Calculated properties

At the DFT (PBEsol) level, CsCl-type FeAl (under biaxial strain of -1% in the (110) plane) shows a density of 6.059 g/cm^3, an avg. NN distance r_NN of 2.439 Å, a shortest Al nearest-neighbour distance of 2.439 Å and a longest Al bond length in the first coordination shell of 2.465 Å. Measurements on unstrained FeAl (Pm-3m) find a density of 5.56 g/cm³.

At the DFT (PBEsol) level, TiPdZn2 in No. 123 (under biaxial strain of -0.8% in the (100) plane) shows a volume per atom of 14.4 Å3/atom.

According to SevenNet-l3i5 (machine-learned potential), RhH3 in No. 167 (remark: doubtful: it relaxed to a cell whose proportions differ from the given one's by over 8%) has a volume per atom of 7.6 Å3/atom.

According to DFT (PBE), Sc2InN3 in No. 139 has an enthalpy of formation of -1.13 eV per atom.

At the DFT-LDA level, GeSSe in No. 156 (remark: without LO-TO splitting) shows a highest Γ-point phonon frequency of 346 cm-1.

At the revPBE level, InGa4Sb5 in Cm (remark: doubtful: it includes the strain energy of another functional's geometry) shows an enthalpy of formation of -0.16 eV per atom.

According to RPBE, Ba2HfZrS6 in No. 164 (remark: doubtful: it includes the strain energy of another functional's geometry) has an enthalpy of formation of -1.70 eV per atom.

At the DFT (PBEsol) level, HgZnSeTe in No. 156 shows a lowest zone-centre optic mode frequency (negative when imaginary) of 30.84 cm-1.

According to DFT (PBE), MnS in R-3m has a volume per atom of 16.9 Å3/atom. As measured, MnS (F-43m) has a volume of 21.95 Å³/atom (diffraction).

At the DFT (PBEsol) level, a 2D form of NiO (remark: without LO-TO splitting) shows a highest Γ-point phonon frequency of 598 cm-1.

At the HSE06@PBE level, In5AlP6 in Cm (-3% uniaxial strain along [001], other dimensions held) shows a calculated direct gap E_g,dir of 1.754 eV.

According to DFT (PBE), a 2D form of InSb3Se2Te4 (lattice fixed to that of BiSb3Se2Te4) (remark: doubtful) has a CBM depth below vacuum of 4.50 eV.

According to mBJ+SOC, NaYbS2 in R-3m (remark: 4f levels left out) has a calculated direct gap E_g,dir of 4.341 eV.

According to AM05, AuCr2FeO4 in C2/m has a calculated electronic band gap of 0.00 eV.

At the DFT (PBE) level, ErMn10P2 in No. 71 shows an enthalpy of formation of -0.23 eV per atom.

At the r2SCAN meta-GGA level, Ti6MgAlC2 in No. 123 shows a volume per atom of 14.9 Å3/atom.